{"compound": "CaKNaSn", "space_group": "F4̄3m, no. 216", "method": "B1WC", "calculated smallest direct gap [eV]": 1.780}
{"compound": "AlGaP₃Tl", "space_group": "P3m1, no. 156", "system": "using the InGaAlP₃ cell parameters", "method": "M06-2X", "calculated smallest direct gap [eV]": 3.866}
{"compound": "AsCdGaSe", "space_group": "R3m, no. 160", "method": "GW (G0W0 from r²SCAN)", "calculated smallest direct gap [eV]": 1.143}
{"compound": "ILaPt", "space_group": "P3̄m1, no. 164", "system": "under biaxial strain of +1.5% in the (0001) plane", "method": "M06-SX", "calculated smallest direct gap [eV]": 1.466}
{"compound": "BC₄CuN₄", "space_group": "P4̄3m, no. 215", "system": "under biaxial strain of -1.6% in the (001) plane", "method": "LDA", "calculated smallest direct gap [eV]": 3.448}
{"compound": "In6AlN7", "space_group": "R3m", "method": "B3LYP+SOC", "calculated smallest direct gap [eV]": 1.184}
{"compound": "BiCl₂LaO₂", "space_group": "P4mm, no. 99", "method": "DD-r²SCANH", "calculated smallest direct gap [eV]": 4.433}
{"compound": "ScInAl2N4", "space_group": "R3m", "system": "+1.5% biaxial strain in the (0001) plane, other dimensions held", "method": "revTPSS", "calculated smallest direct gap [eV]": 2.444}
{"compound": "AsB₄PSb₂", "space_group": "Amm2, no. 38", "method": "HSE06", "calculated smallest direct gap [eV]": 1.346}
{"compound": "zinc-blende AlAs", "space_group": "F-43m", "system": "-1% biaxial strain in the (111) plane", "method": "HSE06", "calculated smallest direct gap [eV]": 2.969, "expt.": "unstrained AlAs (F-43m): smallest direct gap 3.02 eV (at room temperature)"}
{"compound": "GeTiO4", "space_group": "Cc", "system": "+2% biaxial strain in the (100) plane, other dimensions held", "method": "GW (G0W0 from r²SCAN)", "calculated smallest direct gap [eV]": 7.121}
{"compound": "Ge2Si", "space_group": "P3m1", "system": "-0.75% biaxial strain in the (0001) plane", "method": "HSEsol", "calculated smallest direct gap [eV]": 1.541}
{"compound": "Sr3Al2O6", "space_group": "I4/mmm", "system": "at 6 GPa", "method": "PBEsol0", "calculated smallest direct gap [eV]": 4.507, "expt.": "Sr3Al2O6 (Pa-3) at ambient pressure: band gap 6.3 eV"}
{"compound": "Pb₂SSe₂Sn₂Te", "space_group": "Cm, no. 8", "system": "uniaxial strain ∥ [010]: +0.8%", "method": "rSCAN", "calculated smallest direct gap [eV]": 0.442}
{"compound": "AlO₄V", "space_group": "P2/c, no. 13", "method": "DD-RSH-CAM+SOC", "calculated smallest direct gap [eV]": 3.731}
{"compound": "Br₃Rh", "space_group": "C2/m, no. 12", "method": "GW (G0W0 from HSE06)", "calculated smallest direct gap [eV]": 3.196}